DFT results

Crystal, Symmetry, System, Method, Remark, Result, experiment
orthorhombic Ni3Pd2Co, No. 38, biaxially strained by -1.2% in the (001) plane, DFT-PBE, -, net spin moment 0.74 μB per atom, -
orthorhombic NbV3C4, No. 65, -, DFT-PBEsol, -, mean density of states in a window of roughly ±0.2 eV centred on EF 0.494 states/eV per atom, -
HfSnO4, P-4m2, -, DFT-PBE, -, hole effective mass mh* harmonically averaged over directions 1.702 m_e, -
CdI2-type HfSe2, -, biaxially strained by -0.8% in the (0001) plane, B3PW91, -, calculated Eg (direct) 2.527 eV, "unstrained HfSe2 (1T, P-3m1): smallest direct gap = 2.02 eV (reflectivity)"
orthorhombic Co3PtSi4, No. 38, -, DFT-PBEsol, -, mean density of states in a window of roughly ±0.2 eV centred on EF 0.589 states/eV per atom; spin polarization around the Fermi energy -29.08 %; maximum atom-resolved spin moment 0.427 Bohr magnetons, -
tetragonal Cr2W2Ta, No. 139, -, DFT-PBE, -, formation enthalpy 0.07 eV atom⁻¹, -
rhombohedral GaAl3O6, No. 146, under 8 GPa pressure, GW (G0W0 from PBE), -, calculated VBM–CBM gap 7.79 eV, "GaAl3O6 (alloy, R-3c): band gap = 7.88 eV (film, XPS energy-loss onset)"
LiAlTe2, R-3m, -, DFT-PBE, -, min. optical phonon freq. at Γ (imag. as negative) 60.73 1/cm, -
NiAs-type MnSe, P63/mmc, -, DFT-PBE, -, maximum atom-resolved spin moment 4.053 Bohr magnetons, -
rhombohedral TaYC2, No. 166, -, DFT-PBEsol, -, theoretical density 9.502 g/cm3; mean NN distance 2.294 Å; a-axis length 3.271 Å; c-axis lattice parameter 16.63 Å; average nearest-neighbor distance at the 6-coordinate Ta site 2.240 Å, -
L10 PdPt, -, "under biaxial strain of -1.5% in the (001) plane, other dimensions fixed", EAM (force field), -, strain energy 12.44 meV per atom; avg. in-plane stress (+ = tension) -9.378 GPa, -
L11 CoPt, -, -, DFT-PBEsol, -, theoretical density 16.16 g/cm3; mean NN distance 2.621 Å; a-axis length 2.665 Å; c-axis lattice parameter 12.73 Å; average nearest-neighbor distance at the 12-coordinate Co site 2.643 Å, CoPt (P4/mmm): density = 15.5 g/cm³
WO3, Pm-3m, -0.8% biaxial strain in the (111) plane, DFT-PBEsol, -, a-axis length 3.800 Å; theoretical density 7.019 g/cm3; mean NN distance 1.900 Å; shortest bond length from W to its first coordination sphere 1.900 Å; first-shell W bond distance (max.) 1.900 Å; lattice strain Δd/d0 of the (111) planes 0.959 %, "unstrained WO3 (P21/c): density = 7.16 g/cm³ (crystalline, approximate); unstrained WO3 (Pm-3m): a = 3.772 Å (powder)"
cassiterite (SnO2), -, -2% axial strain in the [001] direction, rigid-ion Morse (force field), -, volume 11.9 Å^3/atom, unstrained SnO2 (P42/mnm): volume = 11.91 Å³/atom (diffraction)
In3Al2GaSb3As3, Cm, -, PET-MAD-S 1.6 (machine-learned potential), -, min. optical phonon freq. at Γ (imag. as negative) 47.06 1/cm, -
β-NaFeO2-type ZnGeN2, -, -1.5% axial strain in the [010] direction, DFT-PBE, -, a-axis length 5.538 Å; cell length b 6.398 Å; c-axis lattice parameter 5.262 Å; theoretical density 5.915 g/cm3; mean NN distance 1.913 Å; shortest bond length from Zn to its first coordination sphere 2.036 Å, "ZnGeN2 (ordered orthorhombic, wurtzite-derived, Pna21): a = 6.44, b = 5.467, c = 5.191 Å (Pna21 setting, x-ray diffraction, on the paper's own axes)"
tetragonal Gd2O2Te, No. 139, -, DFT-PBEsol, -, min. optical phonon freq. at Γ (imag. as negative) 69.81 1/cm, -
monoclinic Ge2Sb2Se2Te3, No. 8, +1% axial strain in the [100] direction, DFT-PBEsol, -, volume 28.6 Å^3/atom, -
hexagonal AlSb, No. 194, -, HSE06+D3(BJ), -, calculated VBM–CBM gap 0.00 eV, "AlSb (phase not stated): band gap = 1.6 eV (indirect, conduction minimum at X)"
trigonal Te, P3121, -, DFT-r2SCAN, -, volume 35.9 Å^3/atom, volume = 34.00 Å³/atom (diffraction)
monoclinic GaInO3, No. 8, "under biaxial strain of +3% in the (100) plane, other dimensions fixed", PET-OMAD-S (machine-learned potential), -, strain energy 22.32 meV per atom; avg. in-plane stress (+ = tension) 9.191 GPa, -
monoclinic AlGa7P6Sb2, No. 6, biaxially strained by -3% in the (001) plane, WC, doubtful: the gap is so narrow that the bands may be crossed or inverted, calculated Eg (direct) 0.020 eV, -
CoAg2Cu5, P3m1, -1.5% uniaxial strain along [1-100], EAM (force field), -, volume 13.4 Å^3/atom, -
NaLiNb2O6, R32, -, SevenNet-0 (machine-learned potential), -, formation enthalpy -2.44 eV atom⁻¹, -